According to GGA-PBE, CdNi4Ce in F-43m, cubic (uniaxially strained by +0.75% along [001]) (remark: without LO-TO splitting) has a highest-frequency Γ mode without LO–TO splitting of 282 cm-1.

At the GFN1-xTB (tight binding) level, wurtzite GaN in P63mc (+1.2% uniaxial strain along [1-100]) (remark: without LO-TO splitting) shows a highest-frequency Γ mode without LO–TO splitting of 460 cm-1. Experiment gives unstrained GaN (P63mc) a highest zone-centre phonon of 692 cm⁻¹ (300 K, inelastic x-ray scattering).

At the GGA-PBEsol level, Na3VO4 in I-42m (+2.4% biaxial strain in the (001) plane, other dimensions held) (remark: without LO-TO splitting) shows a highest-frequency Γ mode without LO–TO splitting of 808 cm-1.

At the GGA-PBE level, chalcopyrite AgAlSe2 in I-42d (+3% biaxial strain in the (110) plane, other dimensions held) (remark: without LO-TO splitting) shows a highest-frequency Γ mode without LO–TO splitting of 322 cm-1.

According to MS2, MoNb in Pm-3m, cubic (using the WMo cell parameters) (remark: without LO-TO splitting) has a highest-frequency Γ mode without LO–TO splitting of 285 cm-1.

According to MACE-MPA-0+D3(BJ) (machine-learned potential), ordered Mg0.2Zn0.8O in C2/m, monoclinic (remark: without LO-TO splitting) has a highest-frequency Γ mode without LO–TO splitting of 510 cm-1.

At the PET-OMat-S+D3(BJ) (machine-learned potential) level, InY2N3 in P-3m1, trigonal (remark: without LO-TO splitting) shows a highest-frequency Γ mode without LO–TO splitting of 561 cm-1.

At the GGA-PBE level, tetragonal rutile tin dioxide (uniaxially strained by -1.5% along [001]) (remark: without LO-TO splitting) shows a highest-frequency Γ mode without LO–TO splitting of 710 cm-1. In experiments on unstrained SnO2 (rutile, P42/mnm), the highest zone-centre phonon is 782 cm⁻¹ (single crystal, B2g, Raman active).

According to PBE+D3(BJ), romarchite (tin monoxide) (remark: without LO-TO splitting) has a highest-frequency Γ mode without LO–TO splitting of 454 cm-1.

At the GGA-PBEsol level, ZnCdMg2O4 in P3m1, trigonal ((11-20)-plane biaxial strain: +2%) (remark: without LO-TO splitting) shows a highest-frequency Γ mode without LO–TO splitting of 601 cm-1.

According to GGA-PBEsol, Sn2LaKO6 in Amm2, orthorhombic (using the KLaTi2O6 cell parameters) (remark: without LO-TO splitting) has a highest-frequency Γ mode without LO–TO splitting of 963 cm-1.

According to GGA-PBEsol, PtSr2SeO6 in C2/m, monoclinic (remark: without LO-TO splitting) has a highest-frequency Γ mode without LO–TO splitting of 652 cm-1.

At the SevenNet-l3i5+D3(BJ) (machine-learned potential) level, ZnHgSSe in R3m, rhombohedral (at a pressure of 1 GPa) (remark: without LO-TO splitting) shows a highest-frequency Γ mode without LO–TO splitting of 281 cm-1.

At the PET-MAD-S 1.6 (machine-learned potential) level, OsSeTe in Pmn21, orthorhombic (remark: without LO-TO splitting) shows a highest-frequency Γ mode without LO–TO splitting of 255 cm-1.

At the EAM (force field) level, Al3Ag in P4/mmm, tetragonal ((001)-plane biaxial strain: -3%) (remark: without LO-TO splitting) shows a highest-frequency Γ mode without LO–TO splitting of 284 cm-1.

According to MACE-MPA-0 (machine-learned potential), Ta2ScLuO8 in I-4, tetragonal (remark: without LO-TO splitting) has a highest-frequency Γ mode without LO–TO splitting of 783 cm-1.